We ran DFT-r2SCAN on Cd3Zn2TeSe4 (Imm2, #44) and found that its ΔHf is -0.73 eV per atom.
We ran r2SCAN+U on Ca2NiWO6 (P21/c, #14) and found that its mean atomic volume is 11.5 Å3/atom. In experiments on it, the volume is 11.50 Å³/atom (diffraction).
We ran DFT-r2SCAN on a (211) slab of Hf3Si2 (P4/mbm, #127) (remark: on (211), next to Hf) and found that its E_ads(dissociated H2, adjacent fragments, r2SCAN) is -2.20 eV.
We ran r2SCAN+rVV10 on Li2Pb5Cl12 (C2/m, #12) and found that its net magnetic moment μ is 0.00 μ_B/atom.
When SrInF5 (C2/c) is calculated with DFT-HSE06, the theoretical lowest direct bandgap is 6.93 eV.
When a (103) slab of stannite Cu2HgSiTe4 is calculated with r2SCAN+rVV10, the specific surface energy is 0.53 J m-2.
We ran DFT-r2SCAN on the (100) surface of B2 RuAl (Pm-3m) and found that its specific surface energy is 2.80 J m-2.
When Sc2InN (P63/mmc) is calculated with DFT-r2SCAN, the density is 5.30 g/cc, the energy relative to competing phases is 40 meV atom⁻¹, the energy of cohesion is 5.14 eV per atom and the total density of states (TDOS) at EF is 0.54 per eV per atom.